Simulation summary

According to r²SCAN+U, a random substitutional alloy of Sr3V0.75Ti1.25O7 in I4/mmm has an energy of formation of -3.25 eV per atom.
At the r2SCAN level, Ca5Zn3(001) surface in I4/mcm (top layer Zn, then 2 Ca and, on the other side, top layer 2 Ca, then CaZn2) shows a mean surface energy of 0.63 J/m² and a mean tensile surface stress averaged over directions of -0.8 N/m.
According to r2SCAN, Sc4As3Te(10-10) surface in P6_3/mmc (top layer Sc2As2Te, then Sc4As2) has an outer atoms move out from slab middle (Sc) of -0.52 Å, an outer atoms move out from slab middle (As) of 0.12 Å and an outer atoms move out from slab middle (Te) of -0.06 Å.
At the r2SCAN level, trigonal lanthanum scandium borate shows a volume of 11.1 Å³ per atom. As measured, LaSc3(BO3)4 (Cc) has a volume of 11.10 Å³/atom (diffraction).
According to r2SCAN, L12 TiPt3(110) surface (top layer half a layer of Pt, then TiPt) has a surface energy of 2.35 J/m².
According to r²SCAN+rVV10, the (10-1) surface of Cs(C2HO4)(C2H2O4)·2H2O in P-1 (ending in half a plane of H over O, half a plane of H and Cs) has a tensile surface stress averaged over directions of 0.0 N/m.
According to r²SCAN with HSE06 band edges, N vacancy in Ba2NH in R-3m (remark: further charges may be stable) has a transition level above valence band (+3/+2) of 0.43 eV, a transition level below conduction band (+3/+2) of 1.56 eV, a transition level above valence band (+2/+1) of 1.45 eV and a transition level below conduction band (+2/+1) of 0.53 eV.
According to PBE0, a complex of a C-for-O substitution and a Nb-for-Hf substitution in monoclinic hafnium dioxide (remark: C_O–Nb_Hf(+5) may not be converged) has a transition level above valence band (+5/+4) of 2.54 eV.
According to r2SCAN, Heusler Au2HfIn(111) surface (top layer half a layer of In, then Au) has a surface energy of 0.94 J/m².
At the r²SCAN with HSE06 band edges level, an O-site vacancy in NaBa3TaO6 in R-3c (remark: further charges may be stable) shows a zero phonon line (hole capture at charge +1) of 3.06 eV, a relaxation energy (hole capture at charge +1) of 0.83 eV, a mean phonon energy (hole capture at charge +1) of 48 meV, a lower bound on the Huang Rhys factor (hole capture at charge +1) of 17.3, a classical barrier to nonradiative capture (hole capture at charge +1) of 1.51 eV and an emission peak if radiative (hole capture at charge +1) of 2.24 eV.
According to r²SCAN with HSE06 band edges, a F-for-Se substitution in sulvanite-type copper vanadium selenide has a zero phonon line (electron capture at charge +1) of 1.11 eV, a relaxation energy (electron capture at charge +1) of 0.09 eV, an emission peak if radiative (electron capture at charge +1) of 1.02 eV and an emission width at 300 K (electron capture at charge +1) of 0.16 eV.
At the r²SCAN+rVV10 with HSE06 band edges level, a N-for-Te substitution in molybdenum ditelluride in P-6m2 (2h (1/3, 2/3, z) site with z = 0.08) shows a transition level above valence band (+1/0) of 0.18 eV, a transition level below conduction band (+1/0) of 1.10 eV, a transition level above valence band (0/-1) of 0.73 eV and a transition level below conduction band (0/-1) of 0.54 eV.